First-principles data

Calculations on monoclinic HfTiGe₂O₈ (#8) with r2SCAN meta-GGA yield a calculated widest gap near the Fermi level of 3.249 eV and a calculated gap between filled and empty levels of 3.249 eV.
Experiment gives undoped Cu2O (cuprite, Pn-3m) a band gap of 2.2 eV. Calculations on a substitutional rhenium impurity at the copper site (ReCu) in cuprite (red copper oxide) (sublattice concentration 1/16) with HSE06 hybrid DFT yield a calculated widest gap near the Fermi level of 1.161 eV and a calculated gap between filled and empty levels of 1.161 eV.
With r2SCAN+D3(BJ)-ATM, we obtain for a substitutional yttrium impurity at the niobium site (YNb) in cubic double perovskite strontium aluminum niobate (sublattice concentration 1/4) (remark: doubtful: the moment doesn't fit the electron count, so bands are partly filled on this k-mesh) a calculated widest gap near the Fermi level of 3.294 eV and a calculated gap between filled and empty levels of 0.000 eV.
With HSE06+D3(BJ), we obtain for the neutral hafnium vacancy (VHf) (site 1 of 4) in monoclinic Hf₄SSe₃Te₄ (#6) (24-site supercell) a calculated widest gap near the Fermi level of 0.286 eV and a calculated gap between filled and empty levels of 0.286 eV.
Calculations on monoclinic SrHfP₂O₈ (#12) with DFT (PBEsol) yield a calculated widest gap near the Fermi level of 4.714 eV and a calculated gap between filled and empty levels of 4.714 eV.
Measurements on undoped GaAs (F-43m) find a band gap of 1.42 eV (298 K, direct). With HSE06 hybrid DFT, we obtain for a substitutional chlorine impurity at the arsenic site (ClAs) in SC16 gallium monoarsenide (sublattice concentration 1/16) a calculated widest gap near the Fermi level of 0.503 eV and a calculated gap between filled and empty levels of 0.503 eV.
In the lab, undoped ZnSnAs2 (I-42d) shows a band gap of 0.7 eV (polycrystal, thermal gap from Arrhenius slope of high-temperature conductivity). Calculations on a substitutional cobalt impurity at the zinc site (CoZn) in chalcopyrite zinc tin diarsenide (sublattice concentration 1/10) with HSE06 hybrid DFT yield a calculated widest gap near the Fermi level of 0.696 eV, a calculated gap between filled and empty levels of 0.696 eV, a net spin moment of the cell of 3 μB and a largest spin moment on one atom of 2.426 μB.
Calculations on Sn substituting for In (site 1 of 4) in In4Se3S (R3m) (1 in 16) with HSE06+D3(BJ) (remark: doubtful) yield a calculated widest gap near the Fermi level of 0.686 eV, a net spin moment of the cell of 0.250 μB and a largest spin moment on one atom of 0.036 μB.
Measurements on BeO (wurtzite, P63mc) find a band gap of 10.6 eV. Calculations on beta-beryllium monoxide with HSE06 hybrid DFT yield a calculated widest gap near the Fermi level of 9.149 eV and a calculated gap between filled and empty levels of 9.149 eV.
Measurements on GaS (P63/mmc) find a band gap of 2.4 eV (approximate). Calculations on β-gallium monosulfide with r2SCAN+D3(BJ)-ATM yield a calculated widest gap near the Fermi level of 1.991 eV and a calculated gap between filled and empty levels of 1.991 eV.
With HSE06 hybrid DFT, we obtain for a substitutional silicon impurity at the aluminum site (SiAl) in orthorhombic Ga₃AlP₂As₂ (#38) (sublattice concentration 1/4) a calculated widest gap near the Fermi level of 1.730 eV and a calculated gap between filled and empty levels of 0.000 eV.
With DFT (PBEsol), we obtain for neutral interstitial germanium (Geᵢ) in monoclinic Ge₅Si₇ (#3) (48-site supercell) a calculated widest gap near the Fermi level of 0.202 eV and a calculated gap between filled and empty levels of 0.000 eV.
As measured, undoped HgTe (F-43m) has a band gap of 0.0 eV (300 K). With r2SCAN+rVV10, we obtain for a substitutional phosphorus impurity at the mercury site (PHg) in cubic mercury(II) telluride (HgTe) (#216) (sublattice concentration 1/16) a calculated widest gap near the Fermi level of 0.428 eV and a calculated gap between filled and empty levels of 0.000 eV.
Calculations on a substitutional silicon impurity at the antimony site (SiSb) in monoclinic CsKAgSb (#11) (sublattice concentration 1/8) with HSE06 hybrid DFT yield a calculated widest gap near the Fermi level of 0.999 eV, a calculated gap between filled and empty levels of 0.999 eV, a net spin moment of the cell of 1 μB and a largest spin moment on one atom of 0.269 μB.
Calculations on a substitutional barium impurity at the radium site (BaRa) in cubic Ra₂LuSbO₆ (#225) (x_Ba = 12.5%) with r2SCAN+rVV10 (remark: doubtful: the cell isn't fully relaxed) yield a calculated widest gap near the Fermi level of 4.141 eV and a calculated gap between filled and empty levels of 4.141 eV.
With MS1, we obtain for CsRbAuP (Ama2) a calculated widest gap near the Fermi level of 1.207 eV and a calculated gap between filled and empty levels of 1.207 eV.
Calculations on a substitutional oxygen impurity at the nitrogen site (ON) in orthorhombic MgHN (#40) (sublattice concentration 1/16) with HSE06 hybrid DFT yield a calculated widest gap near the Fermi level of 3.392 eV and a calculated gap between filled and empty levels of 0.000 eV.
In experiments on WO3 (P21/c), the band gap is 2.7 eV (n-type). With r2SCAN meta-GGA, we obtain for monoclinic WO3 (P21/c) a calculated widest gap near the Fermi level of 2.083 eV and a calculated gap between filled and empty levels of 2.083 eV.
Calculations on a substitutional oxygen impurity at the nitrogen site (ON) in tetragonal LiMgBN₂ (#119) (sublattice concentration 1/18) with HSE06 hybrid DFT yield a calculated widest gap near the Fermi level of 3.410 eV and a calculated gap between filled and empty levels of 0.000 eV.
With HSE06+D3(BJ), we obtain for a substitutional thallium impurity at the indium site (TlIn) (site 3 of 3) in trigonal In₃Ga₃Se₅Te (#156) (sublattice concentration 1/9) a calculated widest gap near the Fermi level of 1.042 eV and a calculated gap between filled and empty levels of 1.042 eV.
With HSE06 hybrid DFT, we obtain for the neutral arsenic vacancy (VAs) (site 1 of 3) in rhombohedral In₄Al₂P₃As₃ (#146) (24-site supercell) a calculated widest gap near the Fermi level of 0.553 eV and a calculated gap between filled and empty levels of 0.000 eV.
In the lab, BiI (C2/m) shows a band gap of 0.14 eV (ARPES on cleaved). Calculations on beta-bismuth(I) iodide with r2SCAN+D3(BJ) yield a calculated widest gap near the Fermi level of 0.978 eV and a calculated gap between filled and empty levels of 0.978 eV.
With HSE06 hybrid DFT, we obtain for chalcopyrite magnesium germanium diarsenide a calculated widest gap near the Fermi level of 1.516 eV and a calculated gap between filled and empty levels of 1.516 eV.
Calculations on a neutral oxygen interstitial defect (Oᵢ) in triclinic GaAl₄As₂Sb₃ (#1) (40-site supercell) with AM05 yield a calculated widest gap near the Fermi level of 0.594 eV and a calculated gap between filled and empty levels of 0.000 eV.